| Crystal | Space group | Case | Functional | Volume per atom [Å3/atom] | lab value |
|---|---|---|---|---|---|
| triclinic SrCa7Ni4 | P1 | (100) plane strained biaxially by +3% | GGA-PBEsol | 29.6 | - |
| tetragonal Pb3Cd2S5 | I4/mmm | (100) plane strained biaxially by +0.75% | GGA-PBEsol | 23.7 | - |
| Ag2Al3 | I4/mmm | - | EAM (force field) | 16.7 | - |
| tetragonal HfSb | P4/nmm | - | PET-OMat-S (machine-learned potential) | 23.1 | - |
| monoclinic Mo2ReS4Se2 | Cm | (001) plane strained biaxially by +1.5% | r²SCAN+D3(BJ) | 19.2 | - |
| trigonal Cs2TaI6 | P-3m1 | - | r²SCAN | 44.0 | - |
| orthorhombic SrAg2Pt | Cmcm | - | HSE | 22.6 | - |
| Mg3Pd4Al | I4/mmm | - | GGA-PBEsol | 15.1 | - |
| C7H7ClO4 | P-1 | +4.5% biaxial strain in the (010) plane | HSE06+D3 | 10.8 | unstrained C7H7ClO4 (P-1): volume 10.36 Å³/atom (120 K, diffraction) |
| rhombohedral MnCoF6 | R-3 | - | r²SCAN | 11.5 | - |
| tetragonal Zr2IrNi3Si4 | P-4m2 | - | r²SCAN | 14.0 | - |
| monoclinic Sr2Mg2AgAu3Zn2 | C2 | - | GGA-PBEsol | 21.8 | - |
| cubic W3Ni | Pm-3n | - | r²SCAN | 14.7 | - |
| PdAg2Cu3Sn6 | P3m1 | - | r²SCAN | 20.3 | - |
| orthorhombic V2Cr2Al5 | Immm | (001) plane strained biaxially by +2% | GGA-PBEsol | 14.2 | - |
| YPO4 | P6222 | - | HSE | 20.3 | YPO4 (I41/amd): volume 11.90 Å³/atom (diffraction) |